SrPt3Al2 (space group P6/mmm, no. 191); HSE06 hybrid DFT; mean density of states in a window of roughly ±0.4 eV centred on EF: 0.205 states/eV per atom
Mg2La2Sb2N (space group I4/mmm, no. 139), (001) slab, 8.0 Å thick; r2SCAN meta-GGA; average nearest-neighbor distance ⟨dNN⟩: 2.547 Å; slab thickness between the outermost nuclei: 4.739 Å; closest atom–atom distance: 2.290 Å
V5MoSi2 (space group P-4m2), Fe substituting for V (site 1 of 2), 1 in 20; r2SCAN meta-GGA; mean density of states in a window of roughly ±0.4 eV centred on EF: 0.876 states/eV per atom
HfS3 (space group P21/m), Ni substituting for S (site 3 of 3), 4.17% Ni; rVV10; lattice parameter a: 5.141 Å; unit-cell parameter b: 3.627 Å; lattice parameter c: 9.042 Å; average distance from the dopant site to its 4 nearest neighbors: 2.700 Å; relative change in volume per atom: -0.444 %
H2CuSe2O6 (space group P2_1/c, no. 14), Al incorporated on the Cu sublattice, 1-in-4 replacement; HSE06 hybrid DFT (remark: not the ground state; doubtful); computed widest band gap in the vicinity of the Fermi level: 2.349 eV
TaWSi4 (space group P4/mmm), (110) surface, 11.4 Å film; HSE06 hybrid DFT; electron work function: 4.17 eV
half-Heusler TiFeTe, neutral antisite Te on the Ti sublattice, vs. pure elements, 48 atoms/cell; HSE06 hybrid DFT; formation energy E_f: 3.89 eV
Ti6Ta2Mo (space group P-3), (0001) surface, 5.6 Å film; EAM (force field) (remark: doubtful); surface formation energy: 1.86 J m⁻²
Zr2GaC (space group R-3m); DFT (PBEsol); mean density of states in a window of roughly ±0.4 eV centred on EF: 0.389 states/eV per atom
MnCoGe (space group P6_3/mmc, no. 194); DFT (PBEsol); total spin magnetic moment of the cell: 34.29 μ_B; maximum local spin moment: 2.496 μ_B; vs lab value: ordered moment = 2.4 μB (hexagonal Ni2In-type, for Mn, NMR)
Mo3S2SeTe3 (space group Cm), In substituting for Mo (next to 1 S, 2 Se and 3 Te), 1 in 15; r²SCAN+rVV10; total spin magnetic moment of the cell: 3 μ_B; maximum local spin moment: 0.397 μ_B
CaCuBi, (110) surface slab, thickness of about 9 Å, with substitution of the outermost Ca by Mg; DFT (PBEsol); E_vac − E_VBM: 3.95 eV